{"formula": "tetragonal Pb₄SnSe₅", "sg": "I4/mmm, No. 139", "xc": "GFN1-xTB (tight binding)", "remark": "without LO-TO splitting", "top optical phonon [cm⁻¹]": 187, "lab value": "Pb0.8Sn0.2Se (alloy, Fm-3m): highest zone-centre phonon 49 cm⁻¹ (film, 300 K, infrared reflectance)"}
{"formula": "orthorhombic TiSi", "sg": "Cmmm, No. 65", "case": "+1.5% equibiaxial strain in (010)", "xc": "PET-OMat-S (machine-learned potential)", "remark": "without LO-TO splitting", "top optical phonon [cm⁻¹]": 352}
{"formula": "trigonal HfZrS₃Se", "sg": "P3m1, No. 156", "case": "+1.2% equibiaxial strain in (0001)", "xc": "PBE+D3(BJ)", "remark": "without LO-TO splitting", "top optical phonon [cm⁻¹]": 323}
{"formula": "rhombohedral In₂Al₂SbAs₃", "sg": "R3m, No. 160", "xc": "GFN1-xTB (tight binding)", "remark": "without LO-TO splitting", "top optical phonon [cm⁻¹]": 323}
{"formula": "rhombohedral In₅P₂As₂Sb", "sg": "R3m, No. 160", "xc": "GFN1-xTB (tight binding)", "remark": "without LO-TO splitting", "top optical phonon [cm⁻¹]": 336}
{"formula": "fluorite-type NiSi₂", "case": "+1% equibiaxial strain in (111)", "xc": "GGA-PBE", "remark": "without LO-TO splitting", "top optical phonon [cm⁻¹]": 315}
{"formula": "hexagonal TaNb₆C₇", "sg": "P6̄m2, No. 187", "xc": "PET-MAD-S 1.6 (machine-learned potential)", "remark": "without LO-TO splitting", "top optical phonon [cm⁻¹]": 598}
{"formula": "tetragonal MgZnO₂", "sg": "P4/mmm, No. 123", "case": "uniaxial strain ∥ [100]: -1%", "xc": "PET-OMAD-S (machine-learned potential)", "remark": "without LO-TO splitting", "top optical phonon [cm⁻¹]": 498}
{"formula": "TaCu", "sg": "Pm-3m", "case": "started as P4/mmm", "xc": "PET-OMat-S (machine-learned potential)", "remark": "without LO-TO splitting", "top optical phonon [cm⁻¹]": 155}
{"formula": "monoclinic Na₂CoAlO₄", "sg": "C2/m, No. 12", "xc": "PET-MAD-S 1.6 (machine-learned potential)", "remark": "without LO-TO splitting", "top optical phonon [cm⁻¹]": 617}
{"formula": "tetragonal HfRuVN₃", "sg": "I4mm, No. 107", "xc": "PET-OMat-S (machine-learned potential)", "remark": "without LO-TO splitting", "top optical phonon [cm⁻¹]": 673}
{"formula": "trigonal ZrSe₂", "sg": "P3̄m1, No. 164", "xc": "MACE-MPA-0+D3(BJ) (machine-learned potential)", "remark": "without LO-TO splitting", "top optical phonon [cm⁻¹]": 228}